r²SCAN+rVV10 shifted to the HSE06 gap gives trigonal CaInNpCl6 (calcium indium neptunium chloride) (P-31c) an onset of direct absorption at 1 per μm of 4.84 eV, a theoretical onset above band gap of 1.01 eV, an onset of direct absorption at 10 per μm of 4.97 eV, a direct absorption at 589 nm of 0.00 per μm and an efficiency of an ideal solar cell 0.5 μm thick by direct absorption of 0.1 %.

r²SCAN + SOC predicts that tetragonal Al1 Ga1 Li2 Pt2 Ti2 (P-4m2) has a valence spin splitting of 7 meV, a valence spin splitting coefficient α of 0.11 eV Å and a conduction spin splitting of 0.00 meV.

r²SCAN+U gives monoclinic Na4NiRuO6 (sodium nickel ruthenium oxide) (C2) a mean electron effective mass of 15.00 electron masses.

DFT (r2SCAN) gives MgRu2Zn (P4mm) a volume of 14 Å³ per atom.

In experiments on MgGeN2 (Pna21), the band gap is 4.28 eV (film, optical transmittance). DFT (r2SCAN) predicts that MgGeN2 (Cm) has a theoretical band gap of 1.9 eV.

DFT (r2SCAN) predicts that Fe3GaSn2 (P6/mmm) has a plasma frequency of 2.52 eV, a rms Fermi velocity of 3.65 ×10⁵ m/s, a resistivity times mean free path of 29.3 ×10⁻¹⁶ Ω m², a lowest plasma frequency of 1.88 eV, a highest plasma frequency of 2.79 eV and a resistivity times mean free path along best axis of 22.9 ×10⁻¹⁶ Ω m².

DFT (r2SCAN) predicts that Dy(HCO2)3 (R3m) has a field gradient Vzz (H) of 2.38 ×10²¹ V/m², a field gradient's asymmetry (H) of 0.06, a quadrupole coupling size (H) of 0.165 MHz, a highest NQR line (H) of 0.126 MHz, a field gradient Vzz (C) of 4.54 ×10²¹ V/m² and a field gradient's asymmetry (C) of 0.66.

DFT (r2SCAN) gives tetragonal intermetallic TiNb2V (P4/mmm) a wavelength (dip in reflectance) of 600 nm and a reflectance (dip in reflectance) of 51 %.

r²SCAN+rVV10 gives rhombohedral NaTbSe2 (sodium terbium selenide) (R-3m) a formation energy of -2.0 eV per atom.

DFT (r2SCAN) predicts that Sc2GaAl (P4/mmm) has a field gradient Vzz (Sc) of 0.01 ×10²¹ V/m², a field gradient Vzz (Ga) of -0.16 ×10²¹ V/m², a field gradient's asymmetry (Ga) of 0.00, a quadrupole coupling size (Ga) of 0.652 MHz, a highest NQR line (Ga) of 0.326 MHz and a field gradient Vzz (Al) of 0.04 ×10²¹ V/m².

DFT (r2SCAN) gives tetragonal intermetallic Pd3Ga2 (I4/mmm) a unscreened plasma energy of free electrons of 7.15 eV, a least unscreened plasma energy over polarisations of 5.64 eV, a lowest plasmon of 12.77 eV, a plasmonic quality −ε1/ε2 at 633 nm of 1.1, a sunlight absorbed by an opaque piece of 31 % and a daylight through a 10 nm film of 49 %.

DFT (r2SCAN) gives rhombohedral Ba2HfTiS6 (barium hafnium titanium sulfide) (R-3m) a mean Bader basin volume (Ba) of 27.2 Å³, a mean Bader basin volume (Hf) of 11.8 Å³, a mean Bader basin volume (Ti) of 8.6 Å³ and a mean Bader basin volume (S) of 27.8 Å³.

r²SCAN+U predicts that orthorhombic Zn3Co2Fe12O24 (zinc cobalt iron oxide) (Imm2) has a net magnetic moment of 0.8 μB per atom.

DFT (r2SCAN) gives tetragonal intermetallic MgTa2Co2 (P4/mbm) a mean interband ε2 from 800 to 2500 nm of 35.

r²SCAN+rVV10 gives orthorhombic Ba2 O1 Te1 (Cmcm) a mean Bader basin volume (Ba) of 29.0 Å³, a mean Bader basin volume (O) of 20.1 Å³ and a mean Bader basin volume (Te) of 54.5 Å³.

DFT (r2SCAN) predicts that Pd4Pt2Cu3 (C2/m) has a mean Bader charge (Pd) of -0.10 e, a mean Bader charge (Pt) of -0.28 e and a mean Bader charge (Cu) of 0.32 e.

DFT (r2SCAN) gives rhombohedral C1 Hf1 N1 Ti1 (R3m) a resistivity times mean free path along worst axis of 9.93 ×10⁻¹⁶ Ω m².

DFT (r2SCAN) predicts that tetragonal intermetallic YZrAu4 (P4/mmm) has a unscreened plasma energy of free electrons of 3.67 eV, a least unscreened plasma energy over polarisations of 2.46 eV, a lowest plasmon of 11.02 eV, a sunlight absorbed by an opaque piece of 49 %, a daylight through a 10 nm film of 23 % and a width of hyperbolic range of 0.00 eV.

DFT (r2SCAN) gives cubic intermetallic MgNbRuAl (F-43m) a bulk modulus of 164 GPa.

r²SCAN+U predicts that La2CuFeO6 (P21/c) has an effective density of valence states at 300 K of 2.9e+19 per cm³, a distance to the next valence band of its spin of 0.00 eV and a distance to the valence top of the other spin of 0.29 eV.

r²SCAN+rVV10 gives monoclinic AgAuF4 (silver gold fluoride) (C2/c) a shear modulus of 12.6 GPa, a Young's modulus of 34.6 GPa, a Poisson ratio of 0.37, a density of 7.79 g/cm³, a hydrostatic bulk modulus of 39.1 GPa and a universal anisotropy index of 3.5.

r²SCAN+U gives rhombohedral K2LiNiCl6 (potassium lithium nickel chloride) (R-3m) a nearest neighbours (Ni–Cl) of 2.32 Å, a nearest neighbours (Li–Cl) of 2.50 Å and a nearest neighbours (K–Cl) of 3.31 Å.

DFT (r2SCAN) gives kuksite (Pb3Zn3(TeO6)(PO4)2) an electron mass (in the ab plane) of 0.52 m_e and an electron mass (along c) of 0.53 m_e.

DFT (r2SCAN) gives PaCuP2 (I4/mmm) a reflectance (450 nm) of 54 %, a reflectance (550 nm) of 54 %, a reflectance (633 nm) of 50 % and a reflectance (650 nm) of 49 %.